DFT results

r2SCAN meta-GGA predicts that Pd2Co (space group Immm) ((001) in-plane biaxial strain of +0.75%) has a density of states within about 0.2 eV of the Fermi level of 0.612 states/eV per atom, a mean Fermi velocity of 4.924 10⁵ m/s, a spin polarisation near the Fermi level of -59.72 %, a largest spin moment on one atom of 2.253 μB, an energy relative to the unstrained cell of 1.278 meV/atom and a mean in-plane stress, positive in tension of 2.041 GPa. HSE06+D3 predicts that ordered Ga0.75Al0.25Te0.25Se0.75 (space group P3m1) (+1.5% biaxial strain in (0001), no Poisson relaxation) has a mean distance to the nearest neighbour of 2.501 Å, a shortest distance from Al to its first shell of neighbours of 2.486 Å and a longest distance from Al to its first shell of neighbours of 2.617 Å. PET-MAD-S 1.6 (machine-learned potential) gives MgZnSe2 (space group P3m1) (remark: without LO-TO splitting) a highest zone-center phonon of 294 cm⁻¹. r2SCAN meta-GGA gives LaRbS2 (space group R-3m) a computed band gap of 3.00 eV. Measurements on LaRbS2 (R-3m) find a band gap of 3.84 eV (doped, band edge in photoluminescence excitation). PBEsol+DMFT predicts that CsMnFeO6 (space group P-31m) (remark: not the ground state) has a largest lasting moment of a d shell in the paramagnet of 2.073 μB and a largest instantaneous moment of a d shell of 2.600 μB. SevenNet-l3i5 (machine-learned potential) gives Co2PtMn (space group P4/mmm) a lowest optical phonon at the zone centre (negative if imaginary) of 49.31 cm⁻¹. PBEsol+DMFT gives ordered VSe1.5Te0.5 (space group P-6m2) a largest lasting moment of a d shell in the paramagnet of 0.759 μB, a largest instantaneous moment of a d shell of 2.003 μB and a mass enhancement of the quasiparticles of 1.671. MS1 gives TiW2S6 (space group P-6m2) a density of states within about 0.2 eV of the Fermi level of 0.153 states/eV per atom. DFT (PBEsol) gives AlCoIrMn (space group P4/nmm) a lowest optical phonon at the zone centre (negative if imaginary) of 100.8 cm⁻¹. r2SCAN meta-GGA predicts that Ga3Co4Mo (space group P4/mmm) has a bulk modulus of 223 GPa. r2SCAN meta-GGA gives orthorhombic LaInO3 (space group Pnma) a longest distance from La to its first shell of neighbours of 2.962 Å. r2SCAN meta-GGA gives V2NbGe (space group Ama2) a volume of 14.6 Å³ per atom.